Calculated properties

Within rSCAN, Ba2AgAu4As3 in P-4m2 (same cell size and shape as Ba2AgAu4Sb3) is found to have a density of states within about 0.2 eV of the Fermi level of 0.331 states/eV per atom. Within HSE06, HfIrCu in Cmcm is found to have a density of states within about 0.2 eV of the Fermi level of 0.465 states/eV per atom. Within LDA, CaPdCu4 in F-43m (same cell size and shape as CaPdAg4) is found to have a density of states within about 0.2 eV of the Fermi level of 0.337 states/eV per atom. La2Ru2GeSi in P4mm (P = 2 GPa) was studied in r2SCAN+SOC, where its density of states within about 0.2 eV of the Fermi level equals 0.734 states/eV per atom. Within PBEsol, Pt2Si in Fm-3m is found to have a density of states within about 0.2 eV of the Fermi level of 0.563 states/eV per atom and a mean Fermi velocity of 5.042 10⁵ m/s. Within HSE06, YNiO3 in R-3c is found to have a density of states within about 0.2 eV of the Fermi level of 0.258 states/eV per atom. CoSn2 in I4/mcm (ε_[100] = -1.2%, uniaxial) was studied in HSE06, where its density of states within about 0.2 eV of the Fermi level equals 0.317 states/eV per atom, its energy relative to the unstrained cell equals 1.794 meV/atom and its uniaxial stress, positive in tension equals -2.748 GPa. Hf2TaC2N in I4mm was studied in PBEsol, where its density of states within about 0.2 eV of the Fermi level equals 0.263 states/eV per atom, its shear modulus (Hill average) equals 203.7 GPa, its Young's modulus (Hill average) equals 494.8 GPa, its elastic constant C11 equals 556.7 GPa, its elastic constant C12 equals 216.6 GPa and its elastic constant C13 equals 110.8 GPa. PdSnSb2 in Cmmm was studied in r2SCAN, where its density of states within about 0.2 eV of the Fermi level equals 0.533 states/eV per atom and its mean Fermi velocity equals 7.890 10⁵ m/s. BaSr in P-6m2 was studied in LDA, where its density of states within about 0.2 eV of the Fermi level equals 1.364 states/eV per atom and its mean Fermi velocity equals 2.550 10⁵ m/s. Pb2Fe2OS2F2 in I4/mmm (-3% (001) biaxial strain, out-of-plane dimension fixed) was studied in BEEF-vdW, where its density of states within about 0.2 eV of the Fermi level equals 0.385 states/eV per atom, its spin polarisation near the Fermi level equals -36.83 %, its largest spin moment on one atom equals 3.290 μB, its energy relative to the unstrained cell equals 21.52 meV/atom and its mean in-plane stress, positive in tension equals -6.645 GPa. Within r2SCAN+SOC, ZrNbRu2 in P4/mmm is found to have a density of states within about 0.2 eV of the Fermi level of 0.869 states/eV per atom and a mean Fermi velocity of 3.407 10⁵ m/s. Within HSE06, Ti2Ni in I4/mmm (+2.4% (001) biaxial strain, out-of-plane dimension fixed) is found to have a density of states within about 0.2 eV of the Fermi level of 0.533 states/eV per atom, a mean Fermi velocity of 4.852 10⁵ m/s, an energy relative to the unstrained cell of 17.18 meV/atom and a mean in-plane stress, positive in tension of 7.643 GPa. Within PBEsol, Ti3C2 in P-3m1 (same cell size and shape as Zr3C2) (remark: doubtful: a control may not isolate what it is meant to, or may not be quite as described) is found to have a density of states within about 0.2 eV of the Fermi level of 0.664 states/eV per atom, a Drude plasma energy (mean over directions) of 2.749 eV, a Drude plasma energy (in the basal plane) of 3.049 eV, a Drude plasma energy (along c) of 2.022 eV, a resistivity times mean free path, ρλ (mean over directions) of 19.44 10⁻¹⁶ Ω m² and a resistivity times mean free path, ρλ (in the basal plane) of 15.61 10⁻¹⁶ Ω m². L12 CoPt3 ((001) in-plane biaxial strain of -1.5%) was studied in r2SCAN+SOC (remark: doubtful: the run may have ended in a false, metastable or unconverged electronic or spin state), where its density of states within about 0.2 eV of the Fermi level equals 1.067 states/eV per atom, its largest spin moment on one atom equals 2.277 μB and its largest orbital moment on one atom, in size equals 0.099 μB. Experiment gives unstrained CoPt3 (Pm-3m) an ordered moment of 1.64 μB (for Co, polarized neutron diffraction). Sn3Pb6Si in R3m was studied in rev-vdW-DF2, where its density of states within about 0.2 eV of the Fermi level equals 0.238 states/eV per atom.